Simulation summary

Within MACE-MPA-0 (machine-learned potential), Ba2GeMoO6 (space group P4/mmm) is found to have a lowest optical phonon at the zone centre (negative if imaginary) of -179.8 cm⁻¹.

Within PET-MAD-S 1.6+D3(BJ) (machine-learned potential), ordered In0.5Ga0.5S0.25Se0.75 (space group P3m1) (under biaxial strain of +1% in the (0001) plane) is found to have an energy relative to the unstrained cell of 1.597 meV/atom and a mean in-plane stress, positive in tension of 0.966 GPa.

Within vdW-DF2, a sheet of NiClI (-0.5% biaxial strain in its plane) (remark: doubtful) is found to have an ionization energy of 6.6 eV.

PbSe2Zn (space group P3m1) (under 2 GPa) was studied in PET-OMAD-S (machine-learned potential), where its volume equals 28 Å³/atom.

α-Fe2O3 (space group R-3c) (no spin) was studied in r2SCAN, where its volume equals 9 Å³/atom. In experiments on Fe2O3 (R-3c), the volume is 10.06 Å³/atom (diffraction).

Within PET-OMAD-S+D3(BJ) (machine-learned potential), AsCd2Cl (space group P3m1) (remark: without LO-TO splitting) is found to have a top optical phonon of 227 cm-1.

Within PBEsol, ordered Hg0.5Zn0.5PtF6 (space group P-1) is found to have a volume of 13 Å³/atom.

Al2GaLuO6 (space group R3) was studied in HSE06@PBE, where its calculated smallest direct gap equals 5.606 eV.

An ultrathin sheet of cupric oxide (CuO) (in-plane uniaxial ε = +1.2%, ⊥ shortest lattice translation) was studied in PBEsol, where its mean distance to the nearest neighbour equals 1.922 Å, its height between the outermost atoms equals 0.494 Å, its shortest distance from Cu to its first shell of neighbours equals 1.922 Å, its longest distance from Cu to its first shell of neighbours equals 1.949 Å and its transverse strain in the plane equals -0.694 %.

Within PBE+D3, B4 magnesium oxide (+2.25% biaxial strain in (0001), no Poisson relaxation) is found to have an energy relative to the unstrained cell of 9.981 meV/atom and a mean in-plane stress, positive in tension of 5.452 GPa.

Zr2V (space group P-6m2) was studied in r2SCAN, where its density of states within about 0.2 eV of the Fermi level equals 1.151 states/eV per atom.

K3NbO8 (space group I-42m) was studied in GLLB-SC (remark: doubtful), where its hole mass (harmonic mean over directions) equals 5.753 m_e.

Within r2SCAN, rhombohedral lanthanum gallate (input structure in space group R3c) (remark: doubtful: it includes the strain energy of another functional's geometry) is found to have an energy relative to the R-3c structure of -0.01 meV/atom.

LaO6Sc3 (space group P3m1) (at the lattice parameters of LaY3O6) was studied in r2SCAN, where its hole mass (harmonic mean over directions) equals 4.303 m_e.

gamma-TeO2 (space group P212121) (-1% biaxial strain in the (100) plane) was studied in PBE, where its longest distance from O to its first shell of neighbours equals 2.098 Å and its strain normal to the (100) plane equals 0.205 %.

Within r2SCAN, tetragonal barium titanate (space group P4mm) (under biaxial strain of -0.8% in the (110) plane) is found to have a volume of 13 Å³/atom. In experiments on unstrained BaTiO3 (P4mm), the volume is 12.85 Å³/atom (diffraction).

Within LAK, Fe7Pt (space group Im-3m) is found to have a net moment of 2.5 μB/atom.

zinc-blende copper(I) bromide (under biaxial strain of -1% in the (111) plane) was studied in PET-MAD-S 1.6 (machine-learned potential) (remark: without LO-TO splitting), where its top optical phonon equals 143 cm-1. Measurements on unstrained CuBr (F-43m) find a highest zone-centre phonon of 135 cm⁻¹ (77 K, inelastic neutron scattering).

Within SevenNet-l3i5 (machine-learned potential), ruthenium disulfide (RuS2) (space group Pnnm) is found to have a volume of 15 Å³/atom. Experiment gives RuS2 (Pa-3) a volume of 14.72 Å³/atom (diffraction).

An ultrathin sheet of Cl6GeZn was studied in PBE0@PBE, where its calculated band gap equals 4.7 eV.

Within PET-MAD-S 1.6 (machine-learned potential), BiBrHg2 (space group R3m) is found to have an energy of formation of -0.1 eV/atom.

FLaMg2Te3 (space group P-6m2) (under biaxial strain of +0.8% in the (0001) plane) was studied in PBE0@PBE, where its calculated smallest direct gap equals 3.294 eV.

Ge5C7 (space group Cm) (-2.25% biaxial strain in the (010) plane) was studied in r2SCAN, where its density of states within about 0.4 eV of the Fermi level equals 0.115 states/eV per atom, its energy relative to the unstrained cell equals 5.743 meV/atom and its mean in-plane stress, positive in tension equals -4.813 GPa.

Within EAM (force field), TiCo2Al (space group P4/mmm) (remark: doubtful: it relaxed to a cell whose proportions differ from the given one's by over 8%) is found to have an elastic constant C11 of 175.9 GPa, an elastic constant C12 of 23.72 GPa, an elastic constant C13 of 114.1 GPa, an elastic constant C33 of 174.2 GPa and an elastic constant C44 of 67.41 GPa.

GaAl3O6 (space group R-3) (+2% uniaxial strain along [11-20], other dimensions held) was studied in PBEsol, where its mean electron mass equals 0.34 m_e.

Within PBE+D3(BJ), Sn2S3Se (space group Cm) (Cm order with 33% unlike pairs) is found to have a calculated band gap of 0.6 eV.

HfV (space group P-6m2) was studied in PET-OMat-S (machine-learned potential), where its shear modulus (Hill average) equals 7.85 GPa, its Young's modulus (Hill average) equals 23.00 GPa, its elastic constant C11 equals 114.3 GPa, its elastic constant C12 equals 113.2 GPa, its elastic constant C13 equals 92.17 GPa and its elastic constant C33 equals 182.5 GPa.

Within r2SCAN, BiLi2NbO6 (space group R-3) (under biaxial strain of +1% in the (0001) plane) is found to have a hole mass (harmonic mean over directions) of 2.106 m_e.

Cu6GeZn (space group P-6m2) (under biaxial strain of -1.6% in the (0001) plane) was studied in PBEsol, where its strain normal to the (0001) plane equals 1.136 %.

NbO8Ti2Zr (space group I-4m2) was studied in MACE-MPA-0 (machine-learned potential), where its energy of formation equals -3.0 eV/atom.

MoRu (space group P-6m2) was studied in PBE, where its density of states within about 0.2 eV of the Fermi level equals 0.924 states/eV per atom and its mean Fermi velocity equals 4.933 10⁵ m/s.

Within SevenNet-0 (machine-learned potential), AlNTi2 (space group P63/mmc) (under biaxial strain of -1.6% in the (0001) plane) is found to have an energy relative to the unstrained cell of 4.844 meV/atom and a mean in-plane stress, positive in tension of -3.694 GPa.